First-principles data

crystal, space group, system, theory, remark, result, experiment
AlB2-type YB2, P6/mmm, +0.8% biaxial strain in the (0001) plane, GGA-PBE, -, ε_⊥ (normal to the (0001) plane) -0.334 %, -
ordered Mg0.5Zn0.5Se, "Cm, monoclinic", uniaxial strain ε = -1.2% along [001], GGA-PBEsol, -, longest Mg–X distance (X = first-shell neighbor) 2.575 Å; average transverse strain 0.410 %, -
GeGa2Se2Te2, "I-4m2, tetragonal", -, SevenNet-0 (machine-learned potential), -, heat of formation -0.2 eV atom⁻¹, -
BaS (barium sulfide), "P63/mmc, hexagonal", uniaxial strain ε = +1.6% along [1-100], PET-OMat-S (machine-learned potential), without LO-TO splitting, ω_max(Γ) 223 cm⁻¹, unstrained BaS (Fm-3m): highest zone-centre phonon = 150 cm⁻¹ (infrared reflection TO mode)
In2O3 (indium oxide), "C2/m, monoclinic", uniaxial strain ε = -0.5% along [001], GGA-PBEsol, -, E(ε) − E(0) 0.219 meV per atom; axial stress under uniaxial loading (tensile positive) -0.616 GPa, -
GeS (germanium monosulfide), -, freestanding sheet, r²SCAN, -, hole effective mass m_h* harmonically averaged over directions 0.636 m0, -
Zn2SiO4 (zinc silicate), "I-42d, tetragonal", (001)-plane biaxial strain: -1.5%, GGA-PBE, doubtful, hole effective mass m_h* harmonically averaged over directions 3.187 m0, -
Sc2GaAlN4, "Cm, monoclinic", (001)-plane biaxial strain: -3%, CHGNet 0.3.0 (machine-learned potential), -, cell volume per atom 10 Å3/atom, -